First-principles data

- HfSiO$_{4}$ (I$\bar{4}$m2): LDA (remark: doubtful: it includes the strain energy of another functional's geometry) energy of formation -3.4 eV/atom; vs measured: HfSiO4 (I41/amd): formation enthalpy -2050 kJ/mol (powder, 298 K, drop solution calorimetry)
- LuCu$_{2}$Li (Fm$\bar{3}$m): PBEsol energy of formation -0.1 eV/atom
- Al$_{3}$Si$_{6}$N$_{11}$ (P4bm): PET-OMAD-S (machine-learned potential) energy of formation -0.9 eV/atom
- Ho$_{2}$TbCr$_{2}$Ge$_{2}$ (Pbcm): PBE energy of formation -0.3 eV/atom